{"formula": "BaNa2SiSe4", "sg": "I-42m", "xc": "PBEsol", "calculated min. direct gap [eV]": 2.175}
{"formula": "wurtzite MgTe", "case": "(0001) plane strained biaxially by -0.75%", "experiment": "unstrained MgTe (β, wurtzite, P63mc): band gap = 3.49 eV (direct)", "xc": "HSE06", "calculated min. direct gap [eV]": 3.322, "strain energy [meV atom⁻¹]": 0.793, "average in-plane stress (σxx + σyy)/2 (tensile > 0) [GPa]": -0.494}
{"formula": "GaIn2Sc4N7", "sg": "R3m", "xc": "HSE06", "calculated min. direct gap [eV]": 2.763}
{"formula": "GaPdTiLi", "sg": "F-43m", "xc": "HSE06", "calculated min. direct gap [eV]": 1.676}
{"formula": "Al2SSe2", "sg": "Imm2", "case": "at the lattice parameters of Ga2SSe2", "xc": "r²SCAN", "calculated min. direct gap [eV]": 2.730}
{"formula": "Ca6S5Se", "sg": "C2/m", "case": "at a pressure of 8 GPa", "xc": "HSE06", "calculated min. direct gap [eV]": 3.781}
{"formula": "chalcopyrite AlAgSe2", "case": "+2% strain applied along the [001] axis", "experiment": "unstrained AlAgSe2 (chalcopyrite, I-42d): band gap = 2.55 eV", "xc": "B1WC", "calculated min. direct gap [eV]": 2.207, "strain energy [meV atom⁻¹]": 0.918, "uniaxial stress (tension positive) [GPa]": 0.642}
{"formula": "Y4S5Te", "sg": "C2/m", "case": "at the lattice parameters of Bi4S5Te", "xc": "HSE06", "calculated min. direct gap [eV]": 1.321}
{"formula": "MgRb2C2O6", "sg": "R-3m", "xc": "HSE06", "calculated min. direct gap [eV]": 6.205}
{"formula": "HfZrSnSe6", "sg": "P312", "case": "-1.5% biaxial strain in the (0001) plane, other dimensions held", "xc": "B1WC", "calculated min. direct gap [eV]": 0.976}
{"formula": "Hf3S5Te", "sg": "P31m", "xc": "r²SCAN+rVV10", "calculated min. direct gap [eV]": 1.523}
{"formula": "RbNCO", "sg": "R3m", "xc": "PBE0", "calculated min. direct gap [eV]": 6.615}
{"formula": "ceria (CeO2)", "sg": "Fm-3m", "case": "+1.5% shear strain between [001] and [110]", "experiment": "unstrained CeO2 (fluorite, Fm-3m): smallest direct gap = 3.37 eV (powder, diffuse reflectance)", "xc": "r²SCAN+D3(BJ)", "calculated min. direct gap [eV]": 2.319}
{"formula": "AlScN2", "sg": "C2/m", "case": "+2% strain applied along the [100] axis", "xc": "PBEsol", "calculated min. direct gap [eV]": 1.514}
{"formula": "Cd2Pb2SSe3", "sg": "Pm", "case": "shear strain of +1.2% between the [001] and [010] directions", "xc": "DD-RSH-CAM", "calculated min. direct gap [eV]": 1.064}
{"formula": "Al7PSb6", "sg": "I-4m2", "xc": "M06-2X", "calculated min. direct gap [eV]": 3.347}